Pt₂In₃Ga (P4₂/mcm) / r2SCAN+rVV10, for the best-conducting or the mean polarisation (remark: above a zero of ε1 at 2.68 eV that is too damped to count) / energy ħω_pl of the lowest plasma resonance (highest-conductivity or mean polarisation) 13.59 eV
L10 FeNi (P4/mmm) / r²SCAN / formation energy per atom -0.10 eV/atom
LiReO4 (P-421m) / r2SCAN, averaged at 300 K / average hole effective mass 2.29 m0
CoPdP (P4/nmm) / GGA-PBEsol / resistivity ρ at 300 K 23.9 μΩ cm
BaSrSeS (R3m) / HSE / computed bandgap 3.00 eV
HfTiO₄ (P2/c) / r2SCAN+rVV10 / formation energy per atom -3.61 eV/atom; vs observed: HfTiO4 (orthorhombic alpha-PbO2 type, disordered, Pbcn): formation enthalpy -3.513 eV/atom (powder, 298 K, oxide-melt solution calorimetry with tabulated oxide enthalpies)
Rh3S8 (R-3) / r²SCAN / net magnetic moment μ 0.00 μB per atom
CoTiO₃ (R3̄) / r2SCAN+U / mass density 4.96 g/cm³ / energy relative to competing phases -1 meV/atom; vs observed: density 4.986 g/cm³ (ilmenite type, 298 K, X-ray diffraction)
HgUO₄ (Cmmm) / HSE / computed E_g (direct) 3.81 eV
CaUO4 (R-3m) / r2SCAN+rVV10 / mass density 7.52 g/cm³ / energy relative to competing phases -144 meV/atom / cohesive energy of the solid 6.79 eV/atom; vs observed: density 7.45 g/cm³
Tl₃AsO₄ (Imm2) / r2SCAN+rVV10 / net magnetic moment μ 0.00 μB per atom
NaMnSb (P4/nmm) / r²SCAN / net magnetic moment μ 0.00 μB per atom
Li2BiSbS4 (Cm) / HSE / net magnetic moment μ 0.00 μB per atom
NdPt₂O₄ (P4₂/mmc) / r2SCAN+rVV10 / formation energy per atom -1.73 eV/atom
Li₂PdPt (R3̄m) / optB86b-vdW / net magnetic moment μ 0.00 μB per atom
ZrPd₂ (I4/mmm) / r²SCAN / mass density 9.80 g/cm³ / energy relative to competing phases 12 meV/atom / cohesive energy of the solid 5.42 eV/atom / total DOS at the Fermi energy 0.58 per eV per atom
MgTi₂B₂O₂ (R3̄m) / r2SCAN+rVV10 / width of the hyperbolic energy window 0.67 eV / chroma C* 9 / lightness index L* 66 / red–green coordinate a* 0.00 / color coordinate b* -9 / plasma energy (minimum over polarisation directions) 0.58 eV
NaLaCd₂O₄ (C2/c) / r2SCAN, averaged at 300 K / average hole effective mass 1.80 m0
Ba2Mg (I4/mmm) / linear response in PBEsol / λ 0.43
Ca₃O(OH)₄ (R3̄m) / r2SCAN+rVV10 / formation energy per atom -2.25 eV/atom
KLiHgS₂ (I4̄m2) / r2SCAN+rVV10 / formation energy per atom -1.00 eV/atom
chalcopyrite TlCuS₂ (I4̄2d), share: 33 / HSE06 with 33% exact exchange / band gap calculated using HSE06 with 33% Hartree–Fock exchange 0.34 eV
ThAl (Cmcm) / r2SCAN+rVV10 (remark: the magnetic order is undecided) / net magnetic moment μ 0.23 μB per atom
NaCaBiSe3 (C2/m) / r2SCAN+rVV10 / atomic volume 26.2 Å³ per atom
Cs2Bi2ZnS5 (Pnma) / r2SCAN+rVV10 / formation energy per atom -0.96 eV/atom
sulvanite-type Cu₃TaTe₄ / r²SCAN / net magnetic moment μ 0.00 μB per atom
GeO₂ (I4̄2d) / r²SCAN / ε(0) 4.9; vs observed: GeO2 (P42/mnm): static permittivity 14.5 (single crystal, in the basal plane, infrared reflectance)
SrSnP (P4/nmm) / r2SCAN+rVV10, for the best-conducting or the mean polarisation / energy ħω_pl of the lowest plasma resonance (highest-conductivity or mean polarisation) 12.67 eV
cubic double perovskite Sr₂ZnWO₆ / r2SCAN+rVV10 / formation energy per atom -2.76 eV/atom
ScAl₃C₃ (P6₃/mmc) / DD-r2SCANH / computed bandgap 0.79 eV
NaZn₂ScS₄ (Pmn2₁) / r²SCAN / atomic volume 22.8 Å³ per atom
Na2CuP (Cmcm) / r²SCAN / mass density 2.99 g/cm³ / energy relative to competing phases -37 meV/atom